Calculated properties

Formula & Symmetry & Case & Theory & Remark & Result & measured \\
\hline
ordered Mg0.25Cd0.75S0.5Se0.5 & R3m & - & HSE & - & computed E_g 1.0 eV & - \\
Cl4Ge2H2 & P2_1/c & - & evGW0@r2SCAN & - & computed direct gap E_g,dir 7.375 eV & - \\
CO2 & R-3c & at p = 0.5 GPa & HSE06+D3 & - & cell volume per atom 14 Å³ per atom & CO2 (Pa-3) at ambient pressure: volume 14.82 Å³/atom (150 K, diffraction) \\
Hf4Fe3Ir & P4/mmm & - & HSE & - & density of electronic states g(E) within roughly 0.2 eV on either side of the Fermi level 0.472 states/eV per atom; largest local magnetic moment (spin contribution) 2.676 μ_B & - \\
Ti4CuRh & P4/mmm & - & SevenNet-0 (machine-learned potential) & - & cell volume per atom 16 Å³ per atom & - \\
ordered Cd0.5Hg0.5Se0.5Te0.5 & P3m1 & - & Stillinger-Weber (force field) & - & polycrystalline shear modulus in the Voigt-Reuss-Hill approximation 19.75 GPa; VRH-averaged elastic modulus E 51.95 GPa; elastic stiffness coefficient c11 75.41 GPa; elastic stiffness coefficient c12 33.93 GPa; elastic stiffness coefficient c13 31.07 GPa; elastic stiffness coefficient c33 78.47 GPa & - \\
C8CoFeLa6 & P-1 & - & GGA-PBEsol & - & cell volume per atom 16 Å³ per atom & - \\
BaSr4Y4 & I4/mmm & on the lattice of BaSr4Ca4 & r²SCAN & - & density of electronic states g(E) within roughly 0.2 eV on either side of the Fermi level 2.452 states/eV per atom & - \\
ordered NaLiSe0.5Te0.5 & P4mm & - & GGA-PBEsol & doubtful: two programs disagree under PBEsol & directionally averaged hole effective mass (harmonic mean) 0.662 m_e & - \\
AgAlBaF6 & P312 & at p = 6 GPa & TPSS & - & effective mass of electrons 0.60 m_e & - \\
AgAlGeO4 & C2 & - & HSE & - & computed E_g 3.0 eV & - \\
Mg8SnSi3O16 & Pm & - & GGA-PBEsol & - & directionally averaged hole effective mass (harmonic mean) 2.155 m_e; median energy of optical excitations 10.93 eV & - \\
Se4SrY2 & P2/m & - & WC & - & directionally averaged hole effective mass (harmonic mean) 0.466 m_e & - \\
Bi3GaS3Te3 & Pm & - & rev-vdW-DF2 & - & computed E_g 0.4 eV & - \\
KSe2Ta & P6_3/mmc & - & HSE & - & computed direct gap E_g,dir 1.525 eV; directionally averaged hole effective mass (harmonic mean) 0.501 m_e & - \\
S2W & P-6m2 & at p = 2 GPa & HSE06+D3 & - & relative volume variation -4.474 % & - \\
ordered ScHf2.5Zr0.5N4 & I4/mmm & under biaxial strain of -3% in the (110) plane, other dimensions fixed & MACE-MPA-0 (machine-learned potential) & - & total energy per atom referenced to zero strain 47.84 meV per atom; average in-plane stress (σ_xx + σ_yy)/2 (tensile > 0) -24.20 GPa & - \\
Cd3Be2Se5 & Imm2 & - & PET-OMAD-S (machine-learned potential) & - & K_0 59 GPa & - \\
CdPbSnTe3 & P3m1 & - & DFT-LDA & - & density of electronic states g(E) within roughly 0.2 eV on either side of the Fermi level 0.109 states/eV per atom & - \\
CoPd2 & I4/mmm & - & PBEsol+DMFT & - & largest paramagnetic-state d-shell local moment at long times 1.887 μ_B; max. d-shell μ_inst 1.998 μ_B & - \\
IKNiO6 & P312 & +2.4% axial strain in the [0001] direction & r²SCAN & - & cell volume per atom 15 Å³ per atom & - \\
AlCrHfRu & F-43m & (111)-plane biaxial strain: +1.6% & GGA-PBEsol & doubtful: the k-mesh, or the interpolation on it, may be too coarse & net magnetic moment μ 0.7 μB/atom & - \\
AlCuRh & Fmmm & - & GGA-PBEsol & - & formation energy -0.3 eV per atom & - \\
MgPb3S4 & P4/mmm & under biaxial strain of +3% in the (001) plane, other dimensions fixed & SCAN0 & - & computed direct gap E_g,dir 1.863 eV & - \\